Calculated properties

cesium tetrafluoroaluminate [P4/mmm, No. 123]
functional: AK13
orientationally averaged electronic relative permittivity εr,∞: 2.032
static refractive index n(0) averaged over directions: 1.425
linear birefringence (e-ray index minus o-ray index): -0.024

Na4HCl2Br [P2/m, No. 10]
functional: GGA-PBEsol
orientationally averaged electronic relative permittivity εr,∞: 2.802
static refractive index n(0) averaged over directions: 1.674

Mg2ZnCd3Se3Te3 [Cm, No. 8]
functional: GGA-PBEsol
remark: doubtful
orientationally averaged electronic relative permittivity εr,∞: 7.335
static refractive index n(0) averaged over directions: 2.708

rock-salt thallium(I) bromide [Fm-3m, No. 225]
functional: SOGGA
orientationally averaged electronic relative permittivity εr,∞: 5.497
static refractive index n(0) averaged over directions: 2.345
linear birefringence (e-ray index minus o-ray index): 0.000
experiment: TlBr (Pm-3m): electronic permittivity = 5.34 (290 K), refractive index = 2.37

silicon dioxide [I-42d, No. 122]
functional: r2SCAN+D3(BJ)-ATM
orientationally averaged electronic relative permittivity εr,∞: 2.178
static refractive index n(0) averaged over directions: 1.476
linear birefringence (e-ray index minus o-ray index): 0.004
experiment: SiO2 (phase not stated): electronic permittivity = 2.3 (square of refractive index); SiO2 (quartz (amethyst), P3121): size of the birefringence = 0.009 (single crystal); SiO2 (quartz, P3121): refractive index = 1.553 (at 589.3 nm, 293 K)

pyrochlore Lu2Ti2O7 [Fd-3m], -0.5% biaxial strain in the (001) plane
functional: GGA-PBEsol
orientationally averaged electronic relative permittivity εr,∞: 6.092
static refractive index n(0) averaged over directions: 2.468
linear birefringence (e-ray index minus o-ray index): 0.008

wurtzite cadmium sulphide, -2% uniaxial strain along [0001]
functional: AM05
remark: doubtful
orientationally averaged electronic relative permittivity εr,∞: 6.073
static refractive index n(0) averaged over directions: 2.464
experiment: unstrained CdS (P63mc): electronic permittivity = 5.38; unstrained CdS (wurtzite, P63mc): refractive index = 2.529

Be2Zn3CdSe2Te4 [C2, No. 5]
functional: GGA-PBEsol
remark: doubtful
orientationally averaged electronic relative permittivity εr,∞: 8.181
static refractive index n(0) averaged over directions: 2.860

CsKBi2O4 [C2, No. 5]
functional: r2SCAN+D3(BJ)
orientationally averaged electronic relative permittivity εr,∞: 3.803
static refractive index n(0) averaged over directions: 1.950

InAl2As3 [Pmn21, No. 31]
functional: GGA-PBEsol
remark: doubtful
orientationally averaged electronic relative permittivity εr,∞: 11.17
static refractive index n(0) averaged over directions: 3.343

NaCu3S2 [P-3m1, No. 164]
functional: GGA-PBEsol
remark: doubtful
orientationally averaged electronic relative permittivity εr,∞: 7.195
static refractive index n(0) averaged over directions: 2.682

Na2Al2Po3Te [Fmm2, No. 42]
functional: r²SCAN
orientationally averaged electronic relative permittivity εr,∞: 7.656
static refractive index n(0) averaged over directions: 2.767

Zn2Sb2O7 [C2/c, No. 15], on the lattice of Zn2V2O7
functional: GGA-PBEsol
remark: doubtful
orientationally averaged electronic relative permittivity εr,∞: 4.719
static refractive index n(0) averaged over directions: 2.172

KTe [Pbam], -1.6% biaxial strain in the (001) plane
functional: SOGGA11
remark: doubtful
orientationally averaged electronic relative permittivity εr,∞: 7.848
static refractive index n(0) averaged over directions: 2.801

InAl2NP2 [Imm2, No. 44]
functional: GGA-PBEsol
remark: doubtful
orientationally averaged electronic relative permittivity εr,∞: 8.813
Tr(κL)/3 at 300 K: 25.90 W/m·K
orientation-averaged phonon thermal conductivity at 300 K for isotopically pure material: 25.96 W/m·K
static refractive index n(0) averaged over directions: 2.969

CdInGaSe2Te2 [C2, No. 5]
functional: GGA-PBEsol
remark: doubtful
orientationally averaged electronic relative permittivity εr,∞: 9.059
static refractive index n(0) averaged over directions: 3.010

Ag4TiTe4 [I-42m, No. 121]
functional: GGA-PBEsol
remark: doubtful
orientationally averaged electronic relative permittivity εr,∞: 11.09
Tr(κL)/3 at 300 K: 1.178 W/m·K
lattice thermal conductivity κ⊥ (normal to c) at 300 K: 1.312 W/m·K
c-axis component of the lattice thermal conductivity tensor at 300 K: 0.911 W/m·K
orientation-averaged phonon thermal conductivity at 300 K for isotopically pure material: 1.182 W/m·K
static refractive index n(0) averaged over directions: 3.330

LaYCu2S4 [P-3m1, No. 164], -0.75% biaxial strain in the (11-20) plane
functional: GGA-PBEsol
orientationally averaged electronic relative permittivity εr,∞: 5.753
static refractive index n(0) averaged over directions: 2.398

Sr2AgCuO4 [C2/m, No. 12]
functional: GGA-PBEsol
remark: doubtful
orientationally averaged electronic relative permittivity εr,∞: 13.21
static refractive index n(0) averaged over directions: 3.635

AcSCl [F-43m, No. 216]
functional: EV93
orientationally averaged electronic relative permittivity εr,∞: 4.322
static refractive index n(0) averaged over directions: 2.079
linear birefringence (e-ray index minus o-ray index): 0.000

thallium(I) tungstate [I-42m, No. 121]
functional: GGA-PBEsol
orientationally averaged electronic relative permittivity εr,∞: 3.240
static refractive index n(0) averaged over directions: 1.800
linear birefringence (e-ray index minus o-ray index): 0.021
frequency of the lowest Γ-point optical mode (negative values denote imaginary frequencies): 15.75 cm^-1
experiment: Tl2WO4 (phase not stated): refractive index = 2.08 (at 589 nm)

Sr3Ca3SnS8 [R-3m, No. 166], -1.5% uniaxial strain along [11-20]
functional: GGA-PBEsol
remark: doubtful
orientationally averaged electronic relative permittivity εr,∞: 5.129
static refractive index n(0) averaged over directions: 2.265

HfSnO4 [Pnc2, No. 30]
functional: GGA-PBEsol
orientationally averaged electronic relative permittivity εr,∞: 4.716
static refractive index n(0) averaged over directions: 2.172

RbMg4Sb3 [P4/mmm, No. 123]
functional: GGA-PBEsol
remark: doubtful
orientationally averaged electronic relative permittivity εr,∞: 9.207
static refractive index n(0) averaged over directions: 3.034